First-principles data

Compound; Symmetry; Case; measured; Method; Remark; Result
ZrTiSi2; P21/m; -; -; revPBE; -; density of states N(E) averaged over approximately EF ± 0.2 eV 0.288 states/eV per atom
KLuF4(11-20) slab; R-3m, No. 166; t_film = 7.7 Å; -; HSE06@PBE; -; valence band maximum below the vacuum level 9.9 eV
MgYRu(010) slab; Cmcm, No. 63; t_film = 4.5 Å; -; DFT (PBEsol); -; work function φ 3.5 eV
Cd2MgZnS3Te; Pm, No. 6; neutral native S interstitial, supercell size: 32 atoms; -; HSE06 hybrid DFT; -; "computed largest gap near EF 1.809 eV; computed HOMO-LUMO energy gap ΔEHL 1.809 eV"
TaNbC2; P-6m2; Hf substituting for Nb, 11.1% Hf; -; r2SCAN meta-GGA; -; density of states N(E) averaged over approximately EF ± 0.4 eV 0.663 states/eV per atom
WFeCo2Sb2; Pmma; -; -; DFT (PBEsol); -; "a 5.299 angstrom; b lattice parameter 4.317 angstrom; c-axis lattice parameter 7.524 angstrom"
HfTiO4; I41md, No. 109; -; HfTiO4 (orthorhombic alpha-PbO2 type, disordered, Pbcn): formation enthalpy -2034 kJ/mol, or -3.513 eV/atom (powder, 298 K, oxide-melt solution calorimetry with tabulated oxide enthalpies); DFT (PBE); -; E_form -3.3 eV per atom
C40 NbSi2(0001) slab; -; t_film = 11.0 Å; NbSi2 (P6222): work function 4.34 eV; r2SCAN meta-GGA; -; work function φ 4.1 eV
MoGeSi(100) slab; Pmn21, No. 31; t_film = 5.1 Å; -; DFT (PBE); -; work function φ 4.6 eV
Nb2WCN2; P3m1, No. 156; -; -; DFT (PBE); -; "a 2.949 angstrom; c-axis lattice parameter 8.640 angstrom"
RbKH2; R-3m, No. 166; -; -; DFT (PBE); -; "a 4.136 angstrom; c-axis lattice parameter 20.31 angstrom"
GaAlN2; P3m1, No. 156; -; -; HSE06@PBE; -; "computed largest gap near EF 3.902 eV; computed HOMO-LUMO energy gap ΔEHL 3.902 eV"
CoPtSi2; Pmc21, No. 26; -; -; DFT (PBEsol); -; density of states N(E) averaged over approximately EF ± 0.2 eV 0.230 states/eV per atom
hexagonal CdS(11-20) slab; -; t_film = 8.4 Å; -; DFT (PBEsol); doubtful: it includes the strain energy of another functional's geometry; surface formation energy 0.4 J m⁻²
SnSi2Ge3(100) slab; I-4m2, No. 119; 6.1 Å slab, dangling bonds saturated with H; -; DFT (PBEsol); -; valence band maximum below the vacuum level 4.5 eV
In2Ga3AlSb3As3; Cm, No. 8; -; -; r2SCAN meta-GGA; -; "ρ 5.298 g/cc; mean nearest-neighbour (NN) spacing 2.548 angstrom; a 22.14 angstrom; b lattice parameter 4.248 angstrom; c-axis lattice parameter 7.038 angstrom; conventional unit-cell parameter β 90.19 degrees"
C; I41/amd, No. 141; at a (001) biaxial strain of -1%; unstrained C (diamond): band gap 5.5 eV (indirect, CVD diamond, EELS); HSE06@PBE; -; "computed largest gap near EF 5.213 eV; computed HOMO-LUMO energy gap ΔEHL 5.213 eV"
Y2SSe2(11-20) slab; P-6m2, No. 187; t_film = 6.6 Å; -; DFT (PBE); -; computed band-gap energy 0.3 eV
NaAuF4; I4/mcm, No. 140; Sn on the Au site, 1 out of 4; -; DFT (PBEsol); -; "computed largest gap near EF 1.023 eV; computed HOMO-LUMO energy gap ΔEHL 0.564 eV"
InGaAl2N4; Pm, No. 6; neutral Al antisite on the In site, 32-site supercell, all Δμ = 0 relative to the elemental phases; -; PET-OMat-S+D3(BJ) (machine-learned potential); -; ΔEf -3.3 eV
VFe2Al(110) slab; Fm-3m, No. 225; t_film = 6.0 Å; -; PET-OMat-S (machine-learned potential); -; surface formation energy 2.8 J m⁻²
Al2CS; R3m; (11-20) surface, 10.4 Å film; -; r2SCAN+D3(BJ); doubtful: it includes the strain energy of another functional's geometry; surface formation energy 1.4 J m⁻²
HfZrN; Pmn21, No. 31; -; -; PET-OMAD-S (machine-learned potential); without LO-TO splitting; highest Γ-point phonon frequency 509 cm^-1
LiOH; -; neutral Li vacancy in a sheet, 24-site supercell, all Δμ = 0 relative to the elemental phases; -; DFT (PBE); -; ΔEf 4.9 eV
TlGaSe2; I4/mcm, No. 140; -; TlGaSe2 (C2/c): band gap 1.93 eV; HSE06@PBE; -; computed band-gap energy 1.0 eV
Fe2Co3Cu3; P4mm; neutral Fe-on-Cu antisite (next to 2 Co, 6 Cu and 4 Fe), 32-atom cell; -; r2SCAN meta-GGA; -; "density of states N(E) averaged over approximately EF ± 0.4 eV 0.661 states/eV per atom; spin polarisation of the electronic states near the Fermi level -60.06 %; total spin magnetic moment of the cell 46.6 μB; largest local spin magnetic moment μ_spin 2.948 μB"
rutile-type ZrO2(001) slab; -; t_film = 4.8 Å; ZrO2 (amorphous): mean surface energy 0.5 J/m² (surface in air, drop solution calorimetry); DFT (PBE); doubtful: it includes the strain energy of another functional's geometry; surface formation energy 2.1 J m⁻²
GeSi5N8; Pm, No. 6; In on the Si site (site 4 of 5), 1 out of 10; -; PBE+D3; doubtful: it includes the strain energy of another functional's geometry; substitutional energy 6.0 eV
RuFe2Ni(110) slab; P4/mmm, No. 123; t_film = 4.2 Å; -; r2SCAN meta-GGA; -; "density of states N(E) averaged over approximately EF ± 0.2 eV 0.785 states/eV per atom; spin polarisation of the electronic states near the Fermi level -29.81 %; largest local spin magnetic moment μ_spin 3.257 μB"
WS2; -; free-standing 2D crystal; -; optB86b-vdW; -; EA 4.1 eV
Hf3O8(010) slab; Cmmm, No. 65; t_film = 16.8 Å; -; DFT (PBEsol); doubtful: it includes the strain energy of another functional's geometry; surface formation energy 0.8 J m⁻²
BeCd4Se2Te3; Cm, No. 8; -; -; rSCAN; -; effective mass of electrons 0.11 mₑ